Crystal	Symmetry	Case	Functional	Remark	Result	measured
In5Al3Sb8	Amm2	As substituting for Sb (site 4 of 6), 1 in 16	HSE06 hybrid DFT	-	calculated widest band gap in the vicinity of the Fermi level 0.851 eV; calculated HOMO-LUMO energy gap ΔE_HL 0.851 eV	-
cubic Mn8N	Fm-3m	point defect O_N, 1 in 4	PBEsol+DMFT	-	largest paramagnetic-state d-shell local moment at long times 3.201 μB; largest instantaneous d-electron local moment 3.468 μB	-
Ga4AlN2P3	-	slab cut parallel to the (11-20) plane, about 7 Å thick (on the ordered crystal's own axes)	optB88-vdW	-	calculated bandgap 1.13 eV	-
tetragonal BaCo2Ge2(100) slab	I4/mmm	4.0 Å film	HSE06 hybrid DFT	doubtful	spin polarisation of the electronic states near the Fermi level 50.55 %	-
trigonal CoPtF6	P-31c	point defect Co_i⁰, 48-atom cell	DFT (PBEsol)	-	total spin moment per cell 19 μB; maximum spin magnetic moment on a single atom 2.589 μB	-
monoclinic Hf3S3Se2Te	Cm	isolated sheet, 2 layers	HSE06+D3	doubtful	electron affinity 4.79 eV	-
orthorhombic K2PdTe2(100) slab	Immm	6.0 Å film	TASK	-	workfunction 3.17 eV	-
kesterite-type Cu2ZnGeS4	-	-	HISS	-	calculated widest band gap in the vicinity of the Fermi level 2.453 eV; calculated HOMO-LUMO energy gap ΔE_HL 2.453 eV	band gap = 2.11 eV (10 K, optical transmission)